DFT results

Formula & Space group & System & experiment & Theory & Remark & Result \\
\hline
indium gallium aluminum arsenide InGaAlAs$_3$ & C222$_1$ & - & - & PET-OMAD-S+D3(BJ) (machine-learned potential) & - & elastic Debye temperature θ$_D$ 285.8 K \\
Al4N3P & P-43m & +1.5% biaxial strain in the (001) plane & - & r²SCAN+D3(BJ) & doubtful: the gap is so narrow that the bands may be crossed or inverted & calculated lowest direct bandgap 0.206 eV \\
RbCsZn2AsP & C2/m & - & - & PET-MAD-S 1.6 (machine-learned potential) & - & B$_0$ 36 GPa \\
intermetallic Ca$_3$Ag$_2$Ga & P4/mmm & - & - & LDA & - & volume 22.7 A^3/atom \\
As1 Cd1 Ge1 P1 & I2$_1$2$_1$2$_1$ & - & - & HSE06 & - & calculated band gap E$_g$ 1.09 eV \\
rhombohedral Al$_4$C$_3$ & - & biaxially strained by -0.75% in the (11$\bar{2}$0) plane & unstrained Al4C3 (D71, R-3m): a = 3.33, c = 24.94 Å; unstrained Al4C3 (hexagonal, R-3m): density 2.95 g/cm³ (298 K) & r2SCAN & - & lattice parameter c 24.74 Å; calculated density 3.022 g/cm³; average nearest-neighbour interatomic distance 1.950 Å; d$_{min}$(C–first shell) 1.903 Å; longest C–X distance (X = first-shell neighbor) 2.166 Å; (11$\bar{2}$0) out-of-plane strain 0.383 % \\
RhPt3 & Pmmm & - & - & PBEsol & - & volume 14.6 A^3/atom \\
LN-type ZnTiO$_3$ & - & - & - & rigid-ion Morse (force field) & - & volume 10.1 A^3/atom \\
barium magnesium oxide Ba$_3$MgO$_4$ & Pmmm & - & - & HSE06 & - & volume 18.4 A^3/atom \\
Mg1 S1 Se1 Te1 Zn2 & C2 & - & - & r2SCAN & - & ΔE$_f$ -0.97 eV/atom \\
Ge1 Si3 V2 W2 & Pm & - & - & r²SCAN+SOC & - & density of states N(E) averaged over approximately E$_F$ ± 0.2 eV 0.548 states/eV per atom \\
α-TeO$_2$ & P4$_1$2$_1$2 & uniaxial strain ∥ [100]: -1.2% & unstrained TeO2 (P41212): refractive index 2.35; unstrained TeO2 (alpha, tetragonal paratellurite, P41212): electronic permittivity 5.38 (single crystal, along c, 300 K, FT-IR reflectance) & PBEsol & - & lowest optical phonon frequency at Γ (imaginary shown as negative) 62.53 cm⁻¹; orientationally averaged electronic relative permittivity ε$_r$,∞ 6.036; n$_∞$ (orientational average) 2.457 \\
Lu3ScB8 & P6/mmm & - & - & HISS & - & elastic tensor component C$_{33}$ 404.2 GPa; elastic tensor component C$_{44}$ 196.9 GPa; mixing enthalpy with respect to P6/mmm ScB$_2$ and P6/mmm LuB$_2$ 8.082 meV atom⁻¹; VRH Poisson's ratio 0.112; isotropic aggregate V$_P$ 7.438 km s⁻¹; speed of sound (shear waves, polycrystal) 4.918 km s⁻¹ \\
Ca1 I6 Rb1 Sb1 & P312 & - & - & r2SCAN & doubtful & m$_h$* (harmonic average over directions) 7.650 mₑ \\
Cd1 Hg2 Mg1 S1 Se3 & Pm & - & - & HSE06 & - & mixing enthalpy with respect to Pm Cd$_3$MgSSe$_3$ and Pm Hg$_3$MgSSe$_3$ 4.513 meV atom⁻¹ \\
intermetallic TaW$_4$Mo & P$\bar{3}$m1 & - & - & HISS & - & density of states N(E) averaged over approximately E$_F$ ± 0.2 eV 0.284 states/eV per atom \\